CdHgTe2 in P3m1 | LDA | V/N 33.8 Å³/atom
chalcopyrite CuGaS2 in I-42d | PET-OMat-S+D3(BJ) (machine-learned potential) | V/N 18.4 Å³/atom [experiment: volume = 18.72 Å³/atom (diffraction)]
ZrMoSiGe in Pmmm, under 12 GPa | rev-vdW-DF2 | V/N 15.6 Å³/atom
Sr3HfSn2O9 in Cmmm | GGA-PBEsol | V/N 13.5 Å³/atom
K2CoI4 in P21/m, under biaxial strain of +1.6% in the (001) plane | GGA-PBEsol | V/N 39.7 Å³/atom
Cd4Ga2O7 in P63/mmc | PET-OMat-S (machine-learned potential) | V/N 14.3 Å³/atom
cinnabar-type HgSe in P3121 | r2SCAN+D3(BJ) | V/N 26.4 Å³/atom [experiment: HgSe (F-43m): volume = 27.98 Å³/atom (diffraction)]
MgCd2ZnTe4 in Cm, +2% biaxial strain in the (001) plane | GGA-PBE | V/N 34.7 Å³/atom
MnVC2 in P-6m2, -2% [0001] uniaxial strain | GGA-PBEsol | V/N 8.2 Å³/atom
Ga5AlN6 in P3m1, -0.5% [11-20] uniaxial strain | GGA-PBEsol | V/N 11.2 Å³/atom
In4Al2N3P3 in Cm | LDA | V/N 17.8 Å³/atom
MgIrAs2 in R3m, under 1.5 GPa | GGA-PBE | V/N 23.5 Å³/atom
CdMg3O4 in P3m1 | GGA-PBE | V/N 13.3 Å³/atom
GaSe in Fm-3m | LDA | V/N 19.4 Å³/atom [experiment: GaSe (P63/mmc): volume = 24.24 Å³/atom (diffraction)]
MnCoSb4 in P2/m, +2% [100] uniaxial strain | GGA-PBEsol | V/N 20.3 Å³/atom
InGaPAs in P3m1, under biaxial strain of +2.4% in the (0001) plane | PET-OMAD-S (machine-learned potential) | V/N 25.0 Å³/atom
Mn2FeGaO5 in P63/mmc | PBE+U | V/N 12.2 Å³/atom
WC-type NbN in P-6m2, under biaxial strain of -4.5% in the (0001) plane | GGA-PBEsol | V/N 9.8 Å³/atom [experiment: unstrained NbN (P-6m2): volume = 10.44 Å³/atom (diffraction)]
Gd2Re3Os in P63/mmc | PBE+U | V/N 18.8 Å³/atom
Cu3TaSe2S2 in Cmm2 | GGA-PBEsol | V/N 21.0 Å³/atom
Au, under 8 GPa | GGA-PBE | V/N 17.1 Å³/atom [experiment: Au (Fm-3m) at ambient pressure: volume = 16.96 Å³/atom (diffraction)]
Ti2WAl5 in Pmm2, +2% biaxial strain in the (001) plane | GGA-PBEsol | V/N 15.7 Å³/atom
Cd4Mn2Se3Te3 in Pm | SevenNet-l3i5 (machine-learned potential) | V/N 31.4 Å³/atom
Mn2FeAs2O8 in P21/c | PBE+U | V/N 15.0 Å³/atom